DFT results

Within HSE06, Co5Ni [P4/mmm] (remark: doubtful: the run may have ended in a false, metastable or unconverged electronic or spin state) is found to have an elastic constant C11 of 103.1 GPa, an elastic constant C12 of 32.39 GPa, an elastic constant C13 of 151.7 GPa, an elastic constant C33 of 241.6 GPa and an elastic constant C44 of 116.6 GPa. MgLaScCd [F-43m] was studied in PBEsol, where its volume equals 26 Å³ per atom. Within r2SCAN, Zr2TiNb6 [Fmmm] (at 6 GPa) is found to have a longest distance from Ti to its first shell of neighbours of 3.272 Å and a change in volume of -4.180 %. Cs4H4TeSSe2 [Cm] was studied in r2SCAN, where its theoretical band gap equals 3.1 eV. Within r2SCAN, Ni4LiSb [C2/m] is found to have a density of 8.368 g/cm³, a mean distance to the nearest neighbour of 2.498 Å, a lattice constant a of 3.756 Å, a lattice constant b of 10.25 Å, a lattice constant c of 3.746 Å and a β of the conventional cell of 90.02 °. HfTi3Ga4Sb4 [I4mm] was studied in HISS, where its density of states within about 0.4 eV of the Fermi level equals 0.517 states/eV per atom. Within LAK, Zr2SSeTe2 [P3m1] (+1.6% uniaxial strain along [11-20], other dimensions held) is found to have a density of states within about 0.2 eV of the Fermi level of 0.421 states/eV per atom. Within BEEF-vdW, SrCO3 [R3m] (+2% uniaxial strain along [1-100]) is found to have a lowest optical phonon at the zone centre (negative if imaginary) of 54.97 cm⁻¹. Within PBEsol, Ge4SSeTe2 [R3m] is found to have a lowest optical phonon at the zone centre (negative if imaginary) of 46.08 cm⁻¹. Li2MgCdN2 [R3m] was studied in optB88-vdW, where its volume equals 12 Å³ per atom. Heusler FeCo2Sn [Fm-3m] was studied in HSE06, where its bulk modulus equals 155 GPa. Within HSE06, Pd5Sn [R32] (remark: without LO-TO splitting) is found to have a highest zone-center phonon of 202 cm⁻¹. Nb11Os [Immm] (at 12 GPa) was studied in PBEsol, where its density of states within about 0.4 eV of the Fermi level equals 0.996 states/eV per atom. Y2La2O [P4/mmm] (on the lattice of Y2Sc2O) was studied in PBEsol, where its resistivity times mean free path, ρλ (along c) equals 9.774 10⁻¹⁶ Ω m². HfO2 [P42/nmc] (-3.6% biaxial strain in the (001) plane) was studied in BEEF-vdW, where its energy relative to the unstrained cell equals 55.37 meV/atom and its mean in-plane stress, positive in tension equals -22.28 GPa. Within LDA, Cd4SnSe2Te3 [R3m] is found to have a density of states within about 0.2 eV of the Fermi level of 0.163 states/eV per atom. MgAl2GeN4 [I-42m] was studied in PET-OMat-S (machine-learned potential) (remark: without LO-TO splitting), where its highest zone-center phonon equals 697 cm⁻¹. Within r2SCAN, Ga2BN2P [Imm2] (-1% uniaxial strain along [001]) is found to have a lowest optical phonon at the zone centre (negative if imaginary) of 187.9 cm⁻¹, a mean lattice thermal conductivity at 300 K of 87.15 W/(m K) and a mean lattice thermal conductivity at 300 K with a single isotope of each element of 93.61 W/(m K). Within PBEsol+DMFT, Ta4VC2N3 [P3m1] is found to have a largest lasting moment of a d shell in the paramagnet of 0.226 μB, a largest instantaneous moment of a d shell of 1.730 μB and a mass enhancement of the quasiparticles of 1.100. CrMo2Pd6Zn3 [Cmmm] was studied in HSE06 (remark: not the ground state), where its theoretical band gap equals 0.0 eV. Within PBEsol, KPtO6I [P312] (+0.75% biaxial strain in the (11-20) plane) (remark: without LO-TO splitting) is found to have a highest zone-center phonon of 645 cm⁻¹. Within HSE06, chalcopyrite MgSiN2 [I-42d] (at 10 GPa) is found to have a theoretical band gap of 4.9 eV. In experiments on MgSiN2 (Pna21) at ambient pressure, the band gap is 5.6 eV (X-ray emission and absorption). Within HSE06, Y3AlO [Pm-3m] is found to have a Poisson's ratio (Hill average) of 0.248, a longitudinal speed of sound in a polycrystal of 5.698 km/s, a transverse speed of sound in a polycrystal of 3.297 km/s and an elastic Debye temperature of 395.4 K. Within HSE06, τ-MnAl (remark: doubtful) is found to have a volume of 15 Å³ per atom. Within r2SCAN, TiAuIn [F-43m] (remark: without LO-TO splitting) is found to have a highest zone-center phonon of 198 cm⁻¹. CsZnCuSe2 [Cmme] was studied in PET-OMat-S (machine-learned potential), where its shear modulus (Hill average) equals 8.30 GPa, its Young's modulus (Hill average) equals 21.55 GPa, its Poisson's ratio (Hill average) equals 0.298, its longitudinal speed of sound in a polycrystal equals 2.439 km/s, its transverse speed of sound in a polycrystal equals 1.308 km/s and its elastic Debye temperature equals 142.0 K. NaCl-type MgTe (+1.5% biaxial strain in the (001) plane, other dimensions held) was studied in LDA, where its energy relative to the unstrained cell equals 3.971 meV/atom and its mean in-plane stress, positive in tension equals 1.822 GPa. Within PBEsol, AgCuAl2Se4 [I-42m] (remark: doubtful) is found to have a mean electronic relative permittivity of 8.212 and a long-wavelength refractive index (mean over directions) of 2.866. PbGe4C [P3m1] was studied in PET-MAD-S 1.6 (machine-learned potential), where its volume equals 21 Å³ per atom. Within MACE-MPA-0 (machine-learned potential), ZnTa2O6 [Imm2] is found to have a bulk modulus of 171 GPa. Within PBEsol, CaZn2As2 [P-3m1] is found to have a density of 5.228 g/cm³, a mean distance to the nearest neighbour of 2.598 Å, a lattice constant a of 4.125 Å, a lattice constant c of 6.912 Å and a mean distance from the Zn site to its 7 nearest neighbours of 2.724 Å. In experiments on it, the density is 5.06 g/cm³ (CaAl2Si2 type, X-ray density, X-ray diffraction) and a = 4.162, c = 7.01 Å (diffraction). TaTiW8 [P-1] was studied in PET-MAD-S 1.6 (machine-learned potential) (remark: without LO-TO splitting), where its highest zone-center phonon equals 277 cm⁻¹.